Simulation summary

Te, (0001) film, about 14 Å thick, with S for the outermost Te
functional: DFT-PBE
work function: 5.49 eV

orthorhombic ReMoS4 (Pmma), sheet, 2-layer-thick film
functional: rev-vdW-DF2
work function: 4.43 eV

AgIn (P-6m2), (11-20) surface, 7.9 Å film
functional: DFT (LDA)
work function: 4.19 eV

CrB-type NbB, (001) surface plane, 9.5 Å thin film
functional: DFT-PBE
work function: 3.43 eV
measured: NbB (Cmcm): work function = 3.61 eV (298 K)

C (Fmmm), sheet, 2 layers
functional: DFT-r2SCAN
remark: doubtful
work function: 4.30 eV
measured: C (graphene, P63/mmc): work function = 4.6 eV (monolayer)

Th2Al, (101) film, about 9 Å thick
functional: DFT-PBEsol
work function: 3.35 eV

trigonal Ge3Si2C3 (P3m1), (11-20) surface plane, 8.2 Å thin film
functional: PW91
work function: 4.58 eV

YInCl2 (R3m), sheet, 2 layers
functional: PBE+D3(BJ)
remark: doubtful
work function: 4.57 eV

C11b Al2Fe, (100) surface plane, 7.4 Å thin film
functional: r²SCAN+rVV10
remark: doubtful
work function: 4.24 eV

CSi3 (R3m), (11-20) surface, 5.0 Å film
functional: DFT-PBEsol
work function: 5.09 eV

Sn3SiS8, Bi substituting for Sn (site 2 of 2) in a sheet, 1 in 6
functional: DFT-PBE
work function: 6.34 eV

tetragonal PdCo2 (I4/mmm), (110) surface plane, 9.4 Å thin film
functional: DFT-PBE
work function: 4.79 eV